First-principles data

MgAu2SiO4 (P-3m1, No. 164); PBE+U+D3(BJ); average DOS within approximately ±0.2 eV of the Fermi level 0.689 states/eV per atom
KYS2 (R-3m, No. 166); PET-MAD-S 1.6 (machine-learned potential); mean atomic volume 25.9 Å3/atom [measured: volume = 25.54 Å³/atom (293 K, diffraction)]
ZnC2Se2 (Pc), -1.2% biaxial strain in the (010) plane; MS2 (remark: doubtful: the gap is so narrow that the bands may be crossed or inverted); calculated minimum direct band gap 0.153 eV
SnC3 (P-4m2, No. 115); rev-vdW-DF2; G_VRH 101.3 GPa; polycrystalline Young's modulus (Hill) 258.5 GPa; c11 379.9 GPa; c12 47.16 GPa; c13 111.2 GPa
SrFeCO2 (P4/mmm, No. 123), under uniaxial strain of +1.5% in the [001] direction; DFT (PBEsol); average DOS within approximately ±0.2 eV of the Fermi level 0.373 states/eV per atom; spin polarisation of the electronic states near the Fermi level -7.07 %; largest on-site spin moment 2.149 Bohr magnetons
NbW2S6 (P-3m1, No. 164), pressure: 3 GPa; LDA+SOC; average DOS within approximately ±0.2 eV of the Fermi level 0.450 states/eV per atom
Cd3ZnSe4 (P3m1), +4.5% uniaxial strain along [11-20], other dimensions held; Stillinger-Weber (force field); E(ε) − E(0) 16.43 meV per atom; applied uniaxial stress (σ > 0 for tension) 4.283 GPa
Pb2HfNbO6 (I4mm, No. 107); SevenNet-0 (machine-learned potential); lowest q = 0 optical phonon frequency ν_opt (minus sign if imaginary) -34.90 cm-1